Calculated properties

Within r²SCAN shifted to the HSE06 gap, Ag5SiO4 (#58) is found to have a long-wavelength refractive index of 2.48, a clamped-ion dielectric permittivity ε(∞) of 6.16, an optical constant n at 589 nm of 3.04, a long-wavelength refractive-index anisotropy of 0.082, a double refraction for 589 nm light of 0.585 and a threshold energy for direct absorption of 1 per micrometer of 2.07 eV.

C15H18ClNO (#4) was studied in r²SCAN+rVV10 shifted to the HSE06 gap, where its long-wavelength refractive index equals 1.71, its clamped-ion dielectric permittivity ε(∞) equals 2.93, its optical constant n at 589 nm equals 1.74, its long-wavelength refractive-index anisotropy equals 0.158, its double refraction for 589 nm light equals 0.175 and its Abbe no. equals 33.

Cs2KSr2Cl7 (I4/mmm) was studied in r²SCAN+rVV10 shifted to the HSE06 gap, where its long-wavelength refractive index equals 1.58, its clamped-ion dielectric permittivity ε(∞) equals 2.49, its optical constant n at 589 nm equals 1.60, its long-wavelength refractive-index anisotropy equals 0.006, its double refraction for 589 nm light equals 0.006 and its Abbe no. equals 46.

CsCdAsBr6 (P312) was studied in r²SCAN+rVV10 shifted to the HSE06 gap, where its long-wavelength refractive index equals 2.00, its clamped-ion dielectric permittivity ε(∞) equals 4.00, its optical constant n at 589 nm equals 2.10, its long-wavelength refractive-index anisotropy equals 0.021, its double refraction for 589 nm light equals 0.032 and its Abbe no. equals 13.

SrSbF5 (Pbcm) was studied in r²SCAN shifted to the HSE06 gap, where its long-wavelength refractive index equals 1.61, its clamped-ion dielectric permittivity ε(∞) equals 2.58, its optical constant n at 589 nm equals 1.62, its long-wavelength refractive-index anisotropy equals 0.045, its double refraction for 589 nm light equals 0.048 and its Abbe no. equals 46.

Within r²SCAN+rVV10 shifted to the HSE06 gap, Cs2LuP2S7 (#5) is found to have a long-wavelength refractive index of 2.16, a clamped-ion dielectric permittivity ε(∞) of 4.65, an optical constant n at 589 nm of 2.24, a long-wavelength refractive-index anisotropy of 0.105, a double refraction for 589 nm light of 0.124 and an Abbe no. of 20.

YAgHg2F8 (#97) was studied in r²SCAN shifted to the HSE06 gap, where its long-wavelength refractive index equals 1.67, its clamped-ion dielectric permittivity ε(∞) equals 2.78, its optical constant n at 589 nm equals 1.69, its long-wavelength refractive-index anisotropy equals 0.006, its double refraction for 589 nm light equals 0.006 and its threshold energy for direct absorption of 1 per micrometer equals 3.46 eV.

C9H7FO (#2) was studied in r²SCAN+rVV10 shifted to the HSE06 gap, where its long-wavelength refractive index equals 1.75, its clamped-ion dielectric permittivity ε(∞) equals 3.05, its optical constant n at 589 nm equals 1.79, its long-wavelength refractive-index anisotropy equals 0.381, its double refraction for 589 nm light equals 0.428 and its Abbe no. equals 24.

Within r²SCAN+rVV10 shifted to the HSE06 gap, Rb3Al2P3 (#11) is found to have a long-wavelength refractive index of 2.43, a clamped-ion dielectric permittivity ε(∞) of 5.92, an optical constant n at 589 nm of 2.66, a long-wavelength refractive-index anisotropy of 0.141, a double refraction for 589 nm light of 0.200 and a threshold energy for direct absorption of 1 per micrometer of 2.50 eV.

Ca2AgBiSe4 (#10) was studied in r²SCAN+rVV10 shifted to the HSE06 gap, where its long-wavelength refractive index equals 2.86, its clamped-ion dielectric permittivity ε(∞) equals 8.20, its optical constant n at 589 nm equals 3.24, its long-wavelength refractive-index anisotropy equals 0.119, its double refraction for 589 nm light equals 0.235 and its threshold energy for direct absorption of 1 per micrometer equals 1.89 eV.

Ba4Cr2NbS9 (#150) was studied in r²SCAN shifted to the HSE06 gap, where its long-wavelength refractive index equals 2.54, its clamped-ion dielectric permittivity ε(∞) equals 6.43, its optical constant n at 589 nm equals 2.83, its long-wavelength refractive-index anisotropy equals 0.306, its double refraction for 589 nm light equals 0.654 and its threshold energy for direct absorption of 1 per micrometer equals 2.23 eV.

Ac2MgH8 (#44) was studied in r²SCAN shifted to the HSE06 gap, where its long-wavelength refractive index equals 2.26, its clamped-ion dielectric permittivity ε(∞) equals 5.13, its optical constant n at 589 nm equals 2.38, its long-wavelength refractive-index anisotropy equals 0.047, its double refraction for 589 nm light equals 0.075 and its Abbe no. equals 15.

Within r²SCAN+U shifted to the HSE06 gap, SrCr(AsO4)2 (#12) is found to have a long-wavelength refractive index of 1.95, a clamped-ion dielectric permittivity ε(∞) of 3.79, an optical constant n at 589 nm of 2.06, a long-wavelength refractive-index anisotropy of 0.191, a double refraction for 589 nm light of 0.332 and a threshold energy for direct absorption of 1 per micrometer of 2.46 eV.

Measurements on CH4ON2 (P-421m) find a refractive index of 1.603 (at 589 nm, along c, mineralogical optical data). tetragonal urea (carbamide) was studied in r²SCAN+rVV10 shifted to the HSE06 gap, where its long-wavelength refractive index equals 1.56, its clamped-ion dielectric permittivity ε(∞) equals 2.43, its optical constant n at 589 nm equals 1.57, its long-wavelength refractive-index anisotropy equals 0.102, its double refraction for 589 nm light equals 0.105 and its Abbe no. equals 54.

Within r²SCAN shifted to the HSE06 gap, EuMg2OsH8 (#164) is found to have a long-wavelength refractive index of 2.10, a clamped-ion dielectric permittivity ε(∞) of 4.39, an optical constant n at 589 nm of 2.22, a long-wavelength refractive-index anisotropy of 0.023, a double refraction for 589 nm light of 0.052 and a threshold energy for direct absorption of 1 per micrometer of 2.48 eV.

Y5Tc2O12 (#12) was studied in r²SCAN shifted to the HSE06 gap, where its long-wavelength refractive index equals 2.49, its clamped-ion dielectric permittivity ε(∞) equals 6.21, its optical constant n at 589 nm equals 2.06, its long-wavelength refractive-index anisotropy equals 0.812, its double refraction for 589 nm light equals 0.394 and its threshold energy for direct absorption of 1 per micrometer equals 1.32 eV.